NbWTe4 (P-6m2), -2% biaxial strain in the (0001) plane by r2SCAN => N(E) within ~0.2 eV of E$_F$ 0.563 states/eV per atom
Mg2Mn3AlSe8 (R-3m) by revPBE => net magnetization 0.9 μB/atom
copper thallium indium selenide (Cu$_2$TlInSe$_4$) (I-4), +2.4% uniaxial strain along [001] by PBE => lattice parameter a 5.856 Å, unit cell dimension c 12.22 Å, ρ$_{calc}$ 6.042 g/cm3, average nearest-neighbor distance ⟨d$_{NN}$⟩ 2.514 Å, minimum first-shell distance around Cu 2.449 Å, maximum distance from Cu to its first-shell neighbors 2.454 Å
ScRuGe (P-62m) by PET-OMat-S (machine-learned potential) => formation energy from the elements -0.8 eV/atom
titanium tantalum silicide (Ti$_3$TaSi$_8$) (Cm), +1.2% uniaxial strain along [010] by PBEsol => N(E) within ~0.4 eV of E$_F$ 0.334 states/eV per atom, E$_{strain}$ 1.699 meV per atom, tension-positive uniaxial stress 3.200 GPa
SbTe$_4$ (P4/mcc) by WC (remark: doubtful) => N(E) within ~0.2 eV of E$_F$ 0.362 states/eV per atom
intermetallic LaNi$_3$ (R-3m) by CHGNet 0.3.0 (machine-learned potential) => cell volume per atom 15 Å³/atom [experiment: volume = 15.56 Å³/atom (diffraction)]
copper gallium aluminum oxide (Cu$_2$GaAlO$_4$) (Pnnm), -4.5% biaxial strain in the (001) plane by HSEsol => calculated E$_g$ 3.4 eV [experiment: unstrained CuAl0.5Ga0.5O2 (alloy, R-3m): band gap = 2.84 eV (optical absorption)]
Sn6SSe3Te2 (Cm), on the lattice of Ge6SSe3Te2 by PBEsol => incompressibility 101 GPa
ZrMoPCl (Pmm2) by PET-OMAD-S (machine-learned potential) (remark: doubtful: it includes the strain energy of another functional's geometry) => formation energy from the elements -0.7 eV/atom
Zn$_3$S$_2$Se (P3m1), at 1.5 GPa by PBEsol => lowest zone-centre optic mode frequency (negative when imaginary) 52.47 cm-1
Mo$_3$SSe$_3$Te$_2$, ultrathin sheet by HSE06@PBE => calculated smallest direct gap 1.948 eV
B4 MgO, on the lattice of ZnO by PBE => electron effective mass m* 0.33 mₑ
Cu$_3$Br$_2$I (I4/mmm) by PBEsol => calculated E$_g$ 0.0 eV
Pt$_3$NiGeSi$_3$ (Pm), +1% uniaxial strain along [100] by RPBE => N(E) within ~0.2 eV of E$_F$ 0.276 states/eV per atom
YGe$_2$SbTe$_5$ (P3m1) by LDA (VWN) => calculated E$_g$ 0.5 eV